In3Al3P3Sb2As [P31m] by PBE → bulk modulus 55 GPa
antifluorite K2S, V_K[0], 24-atom supercell, K-rich conditions by TPSS (remark: doubtful: it includes the strain energy of another functional's geometry) → formation energy 2.69 eV
TaMoSSe3 [P3m1], As_Se (site 2 of 3), 16.7% As doping, +1% biaxial strain in the (0001) plane by r2SCAN → density of states within about 0.4 eV of the Fermi level 0.448 states/eV per atom
AlOCl [Pmmn] by PBE+D3(BJ) → lattice constant a 3.149 Å, lattice constant b 3.635 Å, lattice constant c 7.825 Å; vs expt.: a = 3.61, b = 3.62, c = 7.67 Å (diffraction, on the paper's own axes)
FeB4 [Pnnm], (010) surface, 10.5 Å film by SCAN (remark: doubtful) → density of states within about 0.2 eV of the Fermi level 0.229 states/eV per atom
WMo3S5Se3 [Pm], As_Se (next to 3 Mo), on 1 of 6 sublattice sites by PBE+D3(BJ) → substitution energy 1.39 eV
Si3C [P-4m2], at a (001) biaxial strain of +1.2% by AM05 → density of states within about 0.4 eV of the Fermi level 0.141 states/eV per atom
Ta10Ge3Si3 [Fmm2], neutral Ge vacancy (next to 1 Si and 8 Ta), 32-atom cell by PBE → density of states within about 0.4 eV of the Fermi level 0.371 states/eV per atom
SnO2 [Cmmm], V_Sn[0] (site 2 of 2), -2.4% biaxial strain in the (110) plane, 24-atom supercell by PBE → calculated widest gap near the Fermi level 1.292 eV, calculated gap between filled and empty levels 0.000 eV; vs expt.: undoped SnO2 (rutile, P42/mnm): band gap 3.7 eV (0 K)
LaYO3 [R32], (10-10) surface, 3.5 Å film by r2SCAN → calculated smallest direct gap 3.871 eV
CuGaSSe [P3m1] by PET-OMat-S (machine-learned potential) → bulk modulus 62 GPa
LN-type ZnTiO3 by PBE → volume 10.6 Å³ per atom
GeZnSnO4 [Imma] by optB88-vdW → volume 13.4 Å³ per atom
WZ AlAs(11-20), 12.0 Å thick by PBE0@PBE → calculated band gap 2.87 eV; vs expt.: bulk AlAs (cubic, F-43m): band gap 2.16 eV (indirect)
Sr2HfTiO6 [I4/m] by PBE → volume 13.1 Å³ per atom
Zn6S5Te [P3m1], Al_Zn (site 2 of 6), on 1 of 18 sublattice sites by PBE → calculated gap between filled and empty levels 0.000 eV